r2SCAN run on CsGa2Pt2 in I4/mmm finished: volume = 26.7 Å³ per atom
HSEsol run on thallium tantalum selenide in P-43m finished: volume = 59.1 Å³ per atom
r2SCAN+U run on Li5O8V3 in C2 finished: volume = 8.6 Å³ per atom
PBE run on NaCl-type tin selenide finished: volume = 27.8 Å³ per atom; vs expt.: volume = 27.27 Å³/atom (diffraction)
r2SCAN+U run on CrVMoO7 in R3 finished: volume = 16.9 Å³ per atom; vs expt.: CrVMoO7 (P-1): volume = 13.91 Å³/atom (153 K, diffraction)
r2SCAN run on B3Co2Ni4 in I4/mcm, nonmagnetic calculation finished: volume = 8.5 Å³ per atom
r2SCAN run on Ba3Er4O9 in R32 finished: volume = 16.6 Å³ per atom; vs expt.: Ba3Er4O9 (R3): volume = 16.76 Å³/atom (diffraction)
r2SCAN run on Co3MnY2 in R-3m finished: volume = 16.3 Å³ per atom
r2SCAN+rVV10 run on LuGaWO6 in P312 finished: volume = 11.7 Å³ per atom
r2SCAN run on Hf4NiIr3 in Amm2 finished: volume = 17.4 Å³ per atom
r2SCAN run on AuLi5O4 in I-4 finished: volume = 9.6 Å³ per atom
r2SCAN run on thallium oxyfluoride in Pca21 finished: volume = 13.9 Å³ per atom
r2SCAN run on CrLiSe2 in R-3m finished: volume = 18.6 Å³ per atom
r2SCAN run on CuF4K in P21/m finished: volume = 14.3 Å³ per atom
r2SCAN+rVV10 run on As2CuMn2Rb in P4/nmm finished: volume = 20.9 Å³ per atom
r2SCANh run on As5LiO12 in P21/m finished: volume = 10.8 Å³ per atom